Simulation summary

Crystal, Space group, Case, Method, Remark, Result, expt.
MnRh2Al3, P4/mmm, "+3% biaxial strain in the (110) plane, other dimensions held", DFT-PBEsol, -, electronic density of states near the Fermi level (within about 0.2 eV) 0.453 states/eV per atom; degree of spin polarisation around EF -17.46 %; maximum local spin moment 2.104 μ_B; ΔE vs. the undeformed cell 27.24 meV/atom; mean in-plane stress (negative in compression) 10.17 GPa, -
RuRhPt₂, "P4/mmm, tetragonal", -, DFT-r2SCAN, -, electronic density of states near the Fermi level (within about 0.2 eV) 1.520 states/eV per atom; mean Fermi speed 3.556 10⁵ m/s; G_Hill 133.8 GPa; E_VRH 348.2 GPa; elastic tensor component C11 437.0 GPa; elastic tensor component C12 209.2 GPa, -
AgNi₂In, "P6₃/mmc, hexagonal", -, DFT-r2SCAN, "doubtful: the average over energy may be far from the value at the Fermi level itself, and can even change the other way", electronic density of states near the Fermi level (within about 0.2 eV) 0.620 states/eV per atom, -
W2Nb, Cmcm, +1.2% biaxial strain in the (100) plane, HISS+SOC, -, electronic density of states near the Fermi level (within about 0.2 eV) 0.354 states/eV per atom; ΔE vs. the undeformed cell 6.948 meV/atom; mean in-plane stress (negative in compression) 5.523 GPa, -
hcp iron, "P6₃/mmc, hexagonal", -1.5% biaxial strain parallel to (112̄0), DFT (LDA), -, electronic density of states near the Fermi level (within about 0.2 eV) 1.091 states/eV per atom; mean Fermi speed 4.044 10⁵ m/s; ΔE vs. the undeformed cell 10.22 meV/atom; mean in-plane stress (negative in compression) -11.63 GPa, -
HfTaWMo, Pmmm, -, HSEsol, -, electronic density of states near the Fermi level (within about 0.2 eV) 0.996 states/eV per atom; mean Fermi speed 5.926 10⁵ m/s, -
TiPd₇, "I4/mmm, tetragonal", +2.4% biaxial strain parallel to (100), DFT-PBEsol, -, electronic density of states near the Fermi level (within about 0.2 eV) 0.793 states/eV per atom; ΔE vs. the undeformed cell 9.130 meV/atom; mean in-plane stress (negative in compression) 4.234 GPa, -
alpha-tungsten, -, uniaxially strained by +2.25% along [110], DFT-PBEsol, -, electronic density of states near the Fermi level (within about 0.2 eV) 0.471 states/eV per atom; mean Fermi speed 8.136 10⁵ m/s; direction-averaged Drude plasma frequency 7.729 eV; direction-averaged resistivity scaling figure of merit (ρ0λ) 7.976 10⁻¹⁶ Ω m²; σ_uniaxial (tensile > 0) 8.092 GPa, "W (Im-3m): product of resistivity and mean free path 10.1 10⁻¹⁶ Ω m² (film, by Fuchs' model, Fuchs-Sondheimer fit of resistivity against thickness); unstrained W (Im-3m): plasma energy 6.41 eV (Drude fit by eye to infrared optical constants)"
AgIrZn₂, "I4̄m2, tetragonal", at the lattice parameters of MgIrZn₂, r²SCAN-L, -, electronic density of states near the Fermi level (within about 0.2 eV) 0.418 states/eV per atom; mean Fermi speed 6.291 10⁵ m/s, -
Hf₃Cu₂, "I4/mmm, tetragonal", 4 GPa, DFT-PBEsol, -, electronic density of states near the Fermi level (within about 0.2 eV) 0.718 states/eV per atom, -
VW, "Pm3̄m, cubic", -, SCAN, -, electronic density of states near the Fermi level (within about 0.2 eV) 0.788 states/eV per atom; mean Fermi speed 5.986 10⁵ m/s; structural energy difference relative to the Cmmm form -5.97 meV/atom, -
W₂Ru₃Pt₃, "P6̄m2, hexagonal", -, DFT-r2SCAN, -, electronic density of states near the Fermi level (within about 0.2 eV) 0.646 states/eV per atom, -
copper, "Fm3̄m, cubic", +0.5% biaxial strain parallel to (110), DFT-PBEsol, -, electronic density of states near the Fermi level (within about 0.2 eV) 0.300 states/eV per atom; mean Fermi speed 10.85 10⁵ m/s; direction-averaged Drude plasma frequency 9.055 eV; direction-averaged resistivity scaling figure of merit (ρ0λ) 6.535 10⁻¹⁶ Ω m²; ΔE vs. the undeformed cell 0.552 meV/atom; mean in-plane stress (negative in compression) 1.494 GPa, "unstrained Cu (Fm-3m): plasma energy 9.3 eV (bulk, Drude parameter)"
AlAgZn, "P6̄m2, hexagonal", at the lattice parameters of MgAgZn, WC, -, electronic density of states near the Fermi level (within about 0.2 eV) 0.357 states/eV per atom; mean Fermi speed 8.873 10⁵ m/s, -
Ba₂IrO₄, "I4/mmm, tetragonal", -1% biaxial strain parallel to (110), DFT-r2SCAN, -, electronic density of states near the Fermi level (within about 0.2 eV) 0.498 states/eV per atom; ΔE vs. the undeformed cell 2.139 meV/atom; mean in-plane stress (negative in compression) -2.308 GPa, -
VFe2Ga, Fm-3m, -, DFT-PBEsol, -, electronic density of states near the Fermi level (within about 0.2 eV) 0.152 states/eV per atom; mean Fermi speed 2.173 10⁵ m/s; G_Hill 133.3 GPa; E_VRH 339.1 GPa; elastic tensor component C11 412.6 GPa; elastic tensor component C12 165.9 GPa, -
ZrNb2Al, P4/mmm, -, optB88-vdW, -, electronic density of states near the Fermi level (within about 0.2 eV) 1.013 states/eV per atom, -
ScGe, Cmcm, +1.5% shear strain between [001] and [100], DFT-PBEsol, -, electronic density of states near the Fermi level (within about 0.2 eV) 0.502 states/eV per atom; mean Fermi speed 4.477 10⁵ m/s; ΔE vs. the undeformed cell 1.431 meV/atom; shear stress component 1.654 GPa, -
TaMo₄, "R3̄m, rhombohedral", -, SCAN, -, electronic density of states near the Fermi level (within about 0.2 eV) 0.451 states/eV per atom, -
TaPd₂, "Immm, orthorhombic", +3.6% biaxial strain parallel to (001), DFT (LDA), "doubtful: the average over energy may be far from the value at the Fermi level itself, and can even change the other way", electronic density of states near the Fermi level (within about 0.2 eV) 0.613 states/eV per atom, -
copper disulfide, "Pnnm, orthorhombic", -, HISS, -, electronic density of states near the Fermi level (within about 0.2 eV) 0.327 states/eV per atom, -
L12 FePd₃, -, -, r²SCAN+rVV10, -, electronic density of states near the Fermi level (within about 0.2 eV) 0.604 states/eV per atom; mean Fermi speed 3.927 10⁵ m/s; degree of spin polarisation around EF -47.31 %; maximum local spin moment 3.499 μ_B, "ordered moment 2.73 μB (ordered AuCu3 type, for Fe)"
TiAu₂, "I4/mmm, tetragonal", +1.2% biaxial strain parallel to (100), AM05, -, electronic density of states near the Fermi level (within about 0.2 eV) 0.709 states/eV per atom; mean Fermi speed 1.987 10⁵ m/s; degree of spin polarisation around EF 19.39 %; maximum local spin moment 0.237 μ_B, -
ZrNiCuAl, "F4̄3m, cubic", -, DFT (LDA), -, electronic density of states near the Fermi level (within about 0.2 eV) 0.431 states/eV per atom; mean Fermi speed 3.902 10⁵ m/s, -